{"compound": "DyHoO₂Te", "space_group": "P2₁/m", "method": "r2SCAN shifted to the HSE06 gap", "refractive index along a* (λ = 589 nm)": 2.41, "nb(589 nm)": 2.48, "real part of the refractive index for E ∥ c at 589 nm": 2.59}
{"compound": "antiperovskite MgNi₃C", "method": "DFT (r2SCAN)", "logarithmic volume derivative of the magnetic moment": 1.95, "bulk modulus [GPa]": 188, "experimental value": "bulk modulus = 156.9 GPa (powder, synchrotron XRD in a diamond anvil cell to 32 GPa)"}